First-principles data

crystal & space group & functional & remark & volume per atom [Å³/atom] & lab value \\
\hline
Ni$_{6}$Ga$_{2}$N & Fm$\bar{3}$m & PBEsol & - & 10.6 & - \\
HfTaAg & P4/nmm & PBEsol & - & 18.4 & - \\
Mg$_{2}$AgAuO$_{4}$ & Cmmm & MS0 & - & 11.8 & - \\
Hf$_{2}$PdAg$_{3}$ & P4mm & PBEsol & - & 17.5 & - \\
MgCd2Te3 & Cc & PET-MAD-S 1.6 (machine-learned potential) & - & 34.6 & - \\
LaZn$_{2}$In & Pmma & r²SCAN & - & 22.3 & - \\
FeAsTe & P21/c & PBEsol & - & 17.4 & - \\
NbW$_{3}$Co$_{3}$NiGe$_{4}$ & Pm & HSE06 & - & 13.3 & - \\
K$_{4}$FeOsRu$_{2}$O$_{12}$ & R3m & r²SCAN & - & 11.9 & - \\
Ba$_{9}$In$_{4}$ & I4/m & PBEsol & - & 42.6 & - \\
Na$_{3}$Ba$_{3}$Sb$_{2}$Bi & P$\bar{6}$2m & r²SCAN & - & 36.0 & - \\
Cs2MgCl4 & I4/mmm & LDA & - & 28.6 & Cs2MgCl4 (Pnma): volume 34.72 Å³/atom (diffraction) \\
lithium metazirconate (Li$_{2}$ZrO$_{3}$) & Cmmm & PBEsol & - & 10.7 & - \\
Cu2AlTeSe2 & Cmc21 & r2SCAN+D3(BJ) & - & 22.5 & - \\
Ba$_{3}$Zn$_{2}$Sn$_{3}$Pb & Cm & HSE06 & - & 33.4 & - \\
Sc$_{3}$Zn$_{4}$Si$_{2}$ & P$\bar{6}$2m & WC & - & 15.9 & - \\
Sr$_{3}$TaNbO$_{8}$ & R3m & AM05 & - & 15.5 & - \\
Hf$_{4}$AlC$_{2}$Te & P$\bar{6}$m2 & PBEsol & - & 16.7 & - \\
InAlS3 & Cmc21 & r2SCAN+D3(BJ) & - & 22.2 & - \\
HoRu₂Si₂ & I4/mmm, no. 139 & r²SCAN & - & 16.4 & volume 16.37 Å³/atom (diffraction) \\
Nb$_{5}$Rh & P2/m & MACE-MPA-0 (machine-learned potential) & - & 17.4 & - \\
SbAsTe$_{3}$ & C2/m & rVV10 & - & 32.7 & - \\
Ag$_{7}$Cu$_{2}$ & P$\bar{3}$m1 & SevenNet-l3i5 (machine-learned potential) & - & 16.8 & - \\
SrMgPd$_{4}$Sn$_{2}$ & R$\bar{3}$m & MACE-MPA-0 (machine-learned potential) & - & 20.6 & - \\
Bi$_{2}$Si$_{2}$O$_{7}$ & C2/m & SevenNet-0+D3(BJ) (machine-learned potential) & - & 14.0 & - \\
Sr$_{2}$UCu$_{2}$S$_{5}$ & C2/m & PBEsol & - & 20.7 & - \\
BaZn$_{2}$Al$_{5}$ & Immm & r²SCAN & - & 20.0 & - \\
Au$_{2}$HgSiSSe$_{3}$ & Cm & PBEsol & - & 23.5 & - \\
MnCoFe$_{6}$Pt$_{2}$Ni$_{6}$ & Cm & r²SCAN & - & 12.1 & - \\
ScBi$_{2}$SbTe$_{6}$ & Pm & r2SCAN+D3(BJ) & - & 33.4 & - \\
MnFe$_{3}$Ni & R3m & r²SCAN & doubtful & 12.2 & - \\
Y$_{3}$Cu$_{4}$Zn$_{2}$ & C2/m & PBEsol & - & 18.0 & - \\